Crystal, Symmetry, Case, Functional, Average volume per atom [Å³/atom], measured
HfMo₄O₁₆Zr, "Pm, #6", +1.6% equibiaxial strain in (001), PBEsol, 18.3, -
Nb2Cu, P63/mmc, -, MACE-MPA-0 (machine-learned potential), 16.3, -
Cl₄Li₂Mn, "I-42m, #121", -, SOGGA, 23.2, -
Co₂NbRu₂Ti, "Imm2, #44", +2.25% equibiaxial strain in (010), HSE12s, 13.7, -
Tl8Al, I4/mmm, -, mBEEF, 28.8, -
HfAl2F8, C2/m, +1% biaxial strain in the (010) plane, r²SCAN, 13.4, -
InMn₂O₆Ta, "R3, #146", -, HSE06, 11.8, -
Nb2BiO6, C2/m, -, PBEsol, 14.1, -
TiHfZrTaSe8, Cm, -, rev-vdW-DF2, 23.3, -
CrB-type NbB, Cmcm, +3% biaxial strain in the (010) plane, PET-MAD-S 1.6 (machine-learned potential), 12.0, unstrained NbB (Cmcm): volume 11.39 Å³/atom (diffraction)
Cu₂Ni₃Sn₂, "C2/m, #12", -1.5% equibiaxial strain in (001), PET-OMat-S (machine-learned potential), 15.8, -
MoN₃TiV, "P3m1, #156", -, LDA, 9.0, -
CrRh₆Ru₂, "C2/m, #12", +1.2% equibiaxial strain in (001), HSE06, 13.4, -
AlBGaSb₃, "Cm, #8", -, SCAN, 24.8, -
Ni₇Sn, "P-6m2, #187", -2.4% equibiaxial strain in (0001), PBEsol, 11.1, -
Li3NbS2Se2, Cmm2, +1.6% biaxial strain in the (100) plane, PBEsol, 28.9, -
NiZn₇, "Fm-3m, #225", -2.4% equibiaxial strain in (111), PET-OMAD-S (machine-learned potential), 12.8, -
BaN₃Ru, "Pmc2₁, #26", -, PET-OMAD-S (machine-learned potential), 18.6, -
C₁₂H₁₆CdN₂O₈, "C2/m, #12", P = 1.5 GPa, HSE06+D3(BJ), 8.9, "C12H16CdN2O8 (C2/m) at ambient pressure: volume 9.86 Å³/atom (293 K, diffraction)"
Sn5STe4, C2/m, -, PBEsol, 29.3, -
cotunnite-type PbBr2, Pnma, -, r²SCAN, 31.6, volume 30.32 Å³/atom (diffraction)
Hg2CdTe3, I4/mmm, -, PBEsol, 27.1, -
Pb₃SSe₂, "P-3m1, #164", -, PET-MAD-S 1.6 (machine-learned potential), 28.6, -
In2Cu2Hf2Se5S, Pm, -1.5% uniaxial strain along [100], PBEsol, 22.6, -
CGaRe₂, "P-6m2, #187", -, PET-OMAD-S (machine-learned potential), 12.2, -
CGd₂N₂O₂, "P-3m1, #164", +0.75% equibiaxial strain in (0001), PBEsol, 14.4, -
cubic SrMoO3, Pm-3m, -, rMS-RPBEl, 12.8, -
AgMnTe₂Tl, "F222, #22", -, r²SCAN, 29.2, -
Ti3TaAl2C2, P3m1, +0.75% biaxial strain in the (10-10) plane, r²SCAN, 14.1, -
AgCu₂Pd, "P4/mmm, #123", -, PBEsol, 13.5, -
cesium lead bromide, "Cmcm, #63", -, N12, 39.4, CsPbBr3 (Pnma): volume 39.83 Å³/atom (diffraction)
AuCuNiSr, "Pm, #6", +1% equibiaxial strain in (100), r²SCAN, 21.1, -